DFT results

compound	space group	theory	calculated band gap [eV]	observed
Ga2TeSe	P-6m2	PBE+D3(BJ)	0.2	GaTe0.5Se0.5 (alloy, monoclinic, C2/m): band gap = 1.8 eV (nanostructure, photoluminescence)